MACE-MPA-0 (machine-learned potential) run on trigonal GePbCSn [P3m1] finished: heat of formation = 0.71 eV per atom
MACE-MPA-0 (machine-learned potential) run on rock salt SnS [Fm-3m] finished: volume per atom = 25.1 Å^3/atom; vs experiment: volume = 24.39 Å³/atom (diffraction)
DFT-PBE run on orthorhombic CaZrGe₂Si₂ [Imm2] finished: density of states within about 0.2 eV of the Fermi energy = 0.438 states/eV per atom
DFT-PBEsol run on rhombohedral scandium aluminum oxide ScAlO₃ [R-3c], P = 20 GPa finished: volume per atom = 8.6 Å^3/atom; vs experiment: ScAlO3 (Pnma) at ambient pressure: volume = 9.30 Å³/atom (293 K, diffraction)
DFT-PBE run on orthorhombic zirconium tungsten oxide ZrWO₅ [Amm2] finished: volume per atom = 14.5 Å^3/atom
DFT-PBEsol run on cubic magnesium fluoride MgF₂ [Pa-3], P = 20 GPa finished: lowest ω_opt(Γ) (< 0 if imaginary) = 90.51 cm⁻¹, orientationally averaged electronic relative permittivity ε_r,∞ = 2.117, polarization-averaged long-wavelength refractive index = 1.455, signed birefringence (n_ε − n_ω) = 0.000; vs experiment: MgF2 (P42/mnm) at ambient pressure: size of the birefringence = 0.012 (single crystal, at 589.3 nm); MgF2 (rutile, P42/mnm) at ambient pressure: electronic permittivity = 1.91; MgF2 (tetragonal, P42/mnm) at ambient pressure: refractive index = 1.38 (anisotropic)
PBE+U run on Ni2BiGaO5 [Cmcm] finished: a-axis lattice constant = 3.652 Å, length of lattice vector b = 5.982 Å, c lattice constant = 21.75 Å
PET-OMat-S (machine-learned potential) run on trigonal ordered In₀.₅Sc₀.₅N [P3m1] finished: G_VRH = 50.28 GPa, E_VRH = 133.4 GPa, elastic tensor component C11 = 211.4 GPa, elastic tensor component C12 = 105.9 GPa, elastic tensor component C13 = 90.24 GPa, elastic tensor component C33 = 167.9 GPa
DFT (LDA) run on CsCl-type CoSi [Pm-3m] finished: density of states within about 0.2 eV of the Fermi energy = 0.980 states/eV per atom, average v_F = 2.666 10⁵ m/s, spin polarization P close to the Fermi level = -37.81 %, maximum local spin moment = 0.286 μ_B
DFT-r2SCAN run on orthorhombic Hf₃Nb₅C₂N₆ [Amm2], (001) plane strained biaxially by -1% finished: volume per atom = 11.1 Å^3/atom
DFT-PBEsol run on monoclinic ordered Sn₀.₇₅Ge₀.₂₅O₂ [C2/m], under biaxial strain of +3% in the (001) plane, other dimensions fixed (remark: doubtful) finished: elastic strain energy = 27.14 meV/atom
DFT (LDA) run on Cs6OBr4 [R-3c] finished: computed band gap = 1.89 eV